## PbSnF4 [R-3m]
r²SCAN+rVV10 results
formation energy: -2.44 eV/atom

## intermetallic Li₂V₅Os [No. 115]
r²SCAN results
density: 7.27 g/cm³
energy above competing phases: 489 meV/atom
cohesive energy: 4.07 eV/atom
states at Fermi level: 0.88 per eV per atom

## intermetallic MgHgCd [No. 99]
r²SCAN results
spin polarisation of the current, negative for the minority spin: 0.0 %

## intermetallic YMg₂Pt [No. 225]
r²SCAN, from the optical spectrum results
plasma energy of the free electrons: 4.33 eV

## HfNiSiH [No. 187]
PBEsol results
net magnetic moment: 0.00 μB/atom

## NaDyPb2 [P4/mmm]
PBEsol, quasi-harmonic to first order results
mean linear thermal expansion at 300 K by PBEsol: 19.4 10⁻⁶/K
mean Grüneisen parameter at 300 K by PBEsol: 1.73

## strontium palladium boride SrPd₃B₂ [No. 191]
r²SCAN, for the best-conducting or the mean polarisation results
energy of the lowest plasmon for the best-conducting or the mean polarisation: 12.35 eV

## zinc fluoride Zn₂F₅ [No. 65], wavelength: 633, thickness: 10
PBEsol, from the optical spectrum results
plasma energy of the free electrons: 2.21 eV

## cerium rhodium platinum silicide CeRhPt₄Si [No. 123]
r²SCAN results
logarithmic mean energy of the phonons that couple in r2SCAN: 12.9 meV
product of λ and the phonons' mean square energy in r2SCAN: 35 meV²

## CsCd2As4 [I4/mmm]
r²SCAN results
volume: 29.5 Å³/atom

## PdTe₃Se₂ [No. 164]
r²SCAN+rVV10 results
volume: 25.0 Å³/atom

## intermetallic Sr₇Au₃ [No. 186]
r²SCAN results
net magnetic moment: 0.00 μB/atom

## sodium indium antimonide Na₂InSb [No. 139]
r²SCAN results
density: 4.55 g/cm³
cohesive energy: 2.07 eV/atom
states at Fermi level: 0.538 per eV per atom

## ordered Sr₀.₅Ca₀.₅Au [No. 225]
r²SCAN, for the best-conducting or the mean polarisation results
remark: above a zero of ε1 at 2.36 eV that is too damped to count
energy of the lowest plasmon for the best-conducting or the mean polarisation: 10.65 eV

## InSeCl (indium selenide chloride) [No. 31]
r²SCAN+rVV10 results
formation energy: -0.98 eV/atom

## ordered Cs₀.₅Rb₀.₅N₃ [No. 124]
r²SCAN results
volume: 20.2 Å³/atom

## Y₈C₆I₉ [No. 12]
r²SCAN+rVV10, from the Fermi surface results
mean plasma frequency: 1.04 eV

## zirconium ruthenium arsenide Zr₆RuAs₂ [No. 189]
r²SCAN results
net magnetic moment: 0.00 μB/atom

## intermetallic Cu₄CdIn [No. 216]
PBEsol with the coupling to phonons results
Sommerfeld coefficient γ: 8.28 mJ/(mol K²)

## LiGe₂N₃ [No. 36]
r²SCAN+rVV10 with independent particles and HSE06's gap, where absorption reaches 1 per μm results
remark: 0.46 eV above the gap
photon energy at which absorption reaches 1 per μm: 3.43 eV

## GaAs (gallium(III) arsenide)
r²SCAN results
lattice thermal conductivity in its best direction at 300 K by the Boltzmann equation in r2SCAN: 44.24 W/(m K)
free path beyond which half of the heat is carried at 300 K by the Boltzmann equation in r2SCAN: 181.4 nm
mean lattice thermal conductivity with one isotope of each element at 300 K by the Boltzmann equation in r2SCAN: 45.27 W/(m K)
share of the heat-carrying phonons' scattering that is by four-phonon collisions at 300 K by the Boltzmann equation in r2SCAN: 10 %
lattice thermal conductivity along a at 300 K by the Boltzmann equation in r2SCAN: 44.24 W/(m K)
lattice thermal conductivity along b at 300 K by the Boltzmann equation in r2SCAN: 44.24 W/(m K)
experiment: thermal conductivity = 0.44 W/(cm K)

## sodium lanthanum iron oxide NaLa₂FeO₆ [No. 148]
r²SCAN+U results
formation energy: -2.65 eV/atom

## scandium niobium telluride ScNbTe₂ [No. 187]
HSE06 results
computed band gap: 0.00 eV

## kagome potassium vanadium antimonide, compare: mixture
PBEsol results
volume in PBEsol: 25.35 Å³ per atom
formation energy in PBEsol: -0.244 eV per atom
largest moment on an atom in PBEsol: 0.00 μB

## BaLaAl2O6 [P4/mmm]
r²SCAN results
formation energy: -3.19 eV/atom

## Ba2PdHg [Amm2]
PBE results
volume: 35.5 Å³/atom

## scandium gold beryllium silicide Sc₃AuBe₃Si₂ [No. 189]
r²SCAN results
volume: 15.1 Å³/atom

## KNbN2 [I-42d], temperature: 300, bands: hse06, carriers: holes, doping: 19
phonons at Γ and the response to a field (r²SCAN) results
static permittivity, as AMSET was given it: 14.6
polar phonon's effective energy: 59 meV

## magnesium silver aluminum antimonide MgAgAlSb₂ [No. 115]
HSE06 results
computed band gap: 0.00 eV

## barium cadmium arsenide BaCd₄As₃ [No. 166]
r²SCAN results
computed band gap: 0.00 eV

## Ca (calcium) [No. 194]
r²SCAN+rVV10 results
volume: 42.9 Å³/atom
experiment: Ca (Fm-3m): volume = 43.93 Å³/atom (298 K, diffraction)

## TlCa₂SbTe₄ [No. 65]
r²SCAN+rVV10 results
net magnetic moment: 0.00 μB/atom